Simulation summary

gray As (R-3m) | PW91 | calculated band gap 0.00 eV; vs experiment: As (grey amorphous): band gap 1.2 eV (300 K)
InGaO3 (R-3), -0.8% uniaxial strain along [0001] | DFT (PBE) | calculated band gap 1.74 eV; vs experiment: unstrained InGaO3 (β-Ga2O3 type, C2/m): band gap 3.3 eV (approximate)
ordered Ge1.5Si1.5N4 (C2), +2.25% (010) biaxial strain | DFT (LDA) | calculated band gap 2.36 eV
ordered Sn0.6Ge0.4 (P4/mbm), uniaxially strained by +1% along [110], zero transverse strain | revTPSS | calculated band gap 0.00 eV
WMoS2Se2 (Pm), +2% (001) biaxial strain | rev-vdW-DF2 | calculated band gap 0.53 eV; vs experiment: WMoS2Se2 (alloy, P63/mmc): optical gap 1.74 eV (nanostructure, UV-Vis absorbance)
Hf2GeSiO8 (I-4) | HSE06@PBE | calculated band gap 6.37 eV
MgGeN2 (R-3m) | hybrid DFT (HSE06) | calculated band gap 3.75 eV; vs experiment: MgGeN2 (Pna21): band gap 4.28 eV (film, optical transmittance)
rutile-type MgF2, (001) in-plane biaxial strain of +2%, no out-of-plane cell relaxation | GW (G0W0 from PBE) | calculated band gap 10.88 eV; vs experiment: unstrained MgF2 (P42/mnm): band gap 12.4 eV (reflectance)
LaLuAl2O6 (I-42m), uniaxially strained by +2% along [110], zero transverse strain | r²SCAN0+D4 | calculated band gap 6.48 eV
ordered PbSe0.25Te0.75 (R-3m) | hybrid DFT (HSE06) | calculated band gap 1.14 eV
SnGeSi2O8 (P2/m) | DFT (PBE) | calculated band gap 2.12 eV
rock-salt SiC, +2% (001) biaxial strain | DFT (PBE) | calculated band gap 0.00 eV; vs experiment: unstrained SiC (6H, P63mc): band gap 3.02 eV (298 K)
CuPt-ordered In0.5Al0.5P (R3m) | HSE06@PBE | calculated band gap 2.09 eV; vs experiment: In0.5Al0.5P (zincblende random alloy, F-43m): smallest direct gap 2.6 eV (film, low-temperature optical absorption)
YInGa4N6 (Cm), +3.6% biaxial strain in the (010) plane, other dimensions held | DFT (PBE) | calculated band gap 1.04 eV
HfSiO4 (P-6m2) | GW (G0W0 from PBE) | calculated band gap 7.04 eV; vs experiment: HfSiO4 (amorphous): band gap 6.0 eV
CuInW2O8 (C2/c) | B3LYP | calculated band gap 1.91 eV
CdSSe4 (Pmn2_1), uniaxially strained by +1.6% along [100], zero transverse strain | PBE+D3(BJ) | calculated band gap 0.57 eV
La3LuO6 (R-3) | hybrid DFT (HSE06) | calculated band gap 5.44 eV
bcc Li | DFT (PBE) | calculated band gap 0.00 eV; vs experiment: band gap 0 eV (bcc, a metal, no gap)
Sc2MgCdAl2O8 (Pm), on the lattice of Sc2MgCdGa2O8 | DFT (LDA) | calculated band gap 2.69 eV
TiSiC2 (P3m1), -2% uniaxial strain along [0001] | hybrid DFT (HSE06) | calculated band gap 2.01 eV
CdSnS2 (P4mm) | SCAN | calculated band gap 0.00 eV
BAl3As4 (Amm2), atomic ordering with Amm2 symmetry | HSE06@PBE | calculated band gap 1.16 eV
Sc2GeSiO7 (Cm), +0.8% (001) biaxial strain | hybrid DFT (HSE06) | calculated band gap 6.49 eV